| Crystal | Space group | System | Functional | Remark | Result | experimental value |
|---|---|---|---|---|---|---|
| Fe2Si | P-3m1 | - | GGA-PBEsol | - | magnetic moment per atom 0.69 μB/atom | - |
| Hf2VRh | P4/mmm | P4/mmm order with 67% unlike pairs | GGA-PBEsol | - | cell length a 3.242 Å; c-axis lattice parameter 6.474 Å; density 12.46 g/cm3; mean nearest-neighbor separation 2.806 Å | - |
| Al6P5As | P3m1 | - | vdW-DF-C09 | - | harmonic mean of the directional hole effective masses 0.398 m0 | - |
| GaIn5Sb6 | Pm | uniaxial strain ∥ [010]: -1.2% | PET-OMAD-S (machine-learned potential) | - | volume 33.4 Å³/atom | - |
| cubic S2Ti | Fd-3m | - | GFN1-xTB (tight binding) | - | G_H 18.58 GPa; modulus of elasticity (Hill average) 46.31 GPa; stiffness matrix element C11 47.14 GPa; stiffness matrix element C12 22.05 GPa; stiffness matrix element C44 24.17 GPa | - |
| CTi2 | Fd-3m | under biaxial strain of +1% in the (001) plane, other dimensions fixed | GGA-PBEsol | - | electronic DOS in a window of about ±0.4 eV centered on the Fermi energy 0.528 states/eV per atom; E(ε) − E(0) 2.497 meV/atom; direction-averaged in-plane stress σ_ip (positive for tension) 3.169 GPa | - |
| O3V2 | R-3m | (0001) in-plane biaxial strain of -0.8% | GGA-PBEsol | - | volume 18.3 Å³/atom | unstrained O3V2 (R-3c): volume = 9.88 Å³/atom (diffraction) |
| ordered Ge0.5Sn0.5O2 | Cmmm | uniaxial strain ∥ [010]: -3% | HSE06@PBE | - | calculated band gap 2.92 eV | - |
| ordered PbGe0.5Sn0.5 | P-4m2 | - | MACE-MPA-0 (machine-learned potential) | - | G_H 7.81 GPa; modulus of elasticity (Hill average) 21.51 GPa; stiffness matrix element C11 40.49 GPa; stiffness matrix element C12 20.17 GPa; stiffness matrix element C13 25.41 GPa; stiffness matrix element C33 37.66 GPa | - |
| ordered WS0.25Se1.75 | P3m1 | - | r²SCAN+D3(BJ) | - | volume 20.2 Å³/atom | - |
| GeNi3PdSi3 | Pm | (100) in-plane biaxial strain of -1% | r2SCAN meta-GGA | - | electronic DOS in a window of about ±0.2 eV centered on the Fermi energy 0.250 states/eV per atom; E(ε) − E(0) 2.304 meV/atom; direction-averaged in-plane stress σ_ip (positive for tension) -2.806 GPa | - |
| O2Zr | P4_2/nmc | - | GGA-PBEsol | doubtful | harmonic mean of the directional hole effective masses 1.542 m0 | - |
| Zr3CoNi4Si4 | Pm | - | PET-OMat-S (machine-learned potential) | - | compression modulus 161 GPa | - |
| Cu3GdIn3 | Pmmn | - | PBE+U | - | formation energy per atom -0.19 eV per atom | - |
| Ag2O2Pd | Immm | under 8 GPa pressure | GGA-PBE | - | maximum distance from Pd to its first-shell neighbors 2.046 Å; (V − V_0)/V_0 -7.660 % | - |
| AlIn5N6 | P31m | - | DFT-LDA | - | calculated band gap 0.30 eV | - |